When Na5Fe3O8 (space group C2/m) is calculated with r²SCAN+U, the theoretical direct band gap is 0.49 eV.
When Bi2Te3 (space group R-3m) is calculated with GGA-PBE, the ΔH_f is -0.2 eV per atom. In experiments on it, the formation enthalpy is -78.7 kJ/mol (hexagonal, 298 K).
When trigonal TiVF6 (space group No. 163) is calculated with GGA-PBE, the magnetic moment is 0.4 μB/atom.
We ran r²SCAN on cubic NaBF4 (sodium borofluoride) (space group No. 215) and found that its atomic volume is 12 Å^3/atom. Experimentally, NaBF4 (Cmcm) has a volume of 12.11 Å³/atom (diffraction).
We ran r²SCANh on orthorhombic AlP (aluminum monophosphide) (space group No. 39) and found that its magnetic moment is 0.0 μB/atom.
When cubic Cs2SiF6 (cesium silicofluoride) (space group No. 225) is calculated with r²SCAN+rVV10, the magnetic moment is 0.0 μB/atom.
We ran r²SCAN on tetragonal GdNi2P2 (space group No. 139) and found that its atomic volume is 14 Å^3/atom.
We ran r²SCAN+U on monoclinic RbMoCl6 (space group No. 8) (remark: the magnetic order is undecided) and found that its magnetic moment is 0.0 μB/atom.
We ran r²SCAN on HfP2 (space group Pnma) and found that its density ρ is 8.11 g cm⁻³, its E_coh per atom is 5.39 eV per atom and its D(E_F) is 0.11 per eV per atom. When HfP2 (Pnma) is measured, the density is 8.165 g/cm³ (X-ray).
When tetragonal NdMnSb2 (space group No. 129) is calculated with HSE (remark: 4f levels left out), the theoretical energy band gap is 0.0 eV.
When NiCuSi (space group P63/mmc) is calculated with r²SCAN, the atomic volume is 11 Å^3/atom.
We ran r²SCAN on rhombohedral MgTi2O2 (space group No. 166) and found that its bulk modulus K is 185 GPa.
When orthorhombic Sc2Pt3Si2 (space group No. 55) is calculated with r²SCAN, the atomic volume is 16 Å^3/atom. In experiments on it, the volume is 15.87 Å³/atom (298 K, diffraction).
We ran r²SCAN on orthorhombic TlAg3O3 (space group No. 57) and found that its ΔH_f is -0.4 eV per atom.
We ran r²SCAN on rhombohedral V3Fe2B14 (space group No. 166) and found that its site magnetic moment (max.) is 1.73 μ_B, its saturation magnetisation μ_0M_s is 0.00 T, its absolute spin polarisation at the Fermi level is 0.0 % and its FM stabilisation energy against the most favourable competing order is -9 meV per magnetic atom.
We ran r²SCAN+rVV10 on cubic CsRb2Bi (space group No. 225) and found that its ΔH_f is -0.5 eV per atom.